Benchmark for RbCaFe4As4 (P4/mmm)

Band gap
- calculated, r²SCAN: 0.00 eV
- experiment: 0 eV (a metal, no gap)